First-principles data

Task: estimate the PBEsol0 result for substitutional boron on the copper site (site 1 of 2) in triclinic Nb<sub>2</sub>Cu<sub>3</sub>O<sub>8</sub> (P-1) (substituted fraction x = 1/6) (remark: not the ground state; doubtful).
Answer: calculated maximum bandgap in the neighbourhood of the Fermi energy 1.884 eV
As measured, Nb2Cu3O8 (P-1) has a band gap of 2.5 eV (film, 145 nm, 295 K, UV-vis absorption edge).

Task: estimate the TASK result for Pb3Sn3SSe5 (P3m1).
Answer: calculated maximum bandgap in the neighbourhood of the Fermi energy 0.762 eV and calculated energy separation between the highest filled and lowest empty states 0.762 eV

Q: What does HSE give for Sb substituting for Zn in Zn2Ti3O8 (C2/m) (1 in 4) (remark: doubtful: two programs disagree under PBEsol)?
A: The calculated maximum bandgap in the neighbourhood of the Fermi energy is 1.322 eV, the total spin moment m_s of the cell is 1 Bohr magnetons and the largest atomic spin magnetic moment is 0.359 Bohr magnetons.

Q: What does r²SCAN give for neutral Nb(V) (site 2 of 4) in NbVCo2Ge2 (Pm) (48-atom cell)?
A: The calculated maximum bandgap in the neighbourhood of the Fermi energy is 0.991 eV and the calculated energy separation between the highest filled and lowest empty states is 0.991 eV.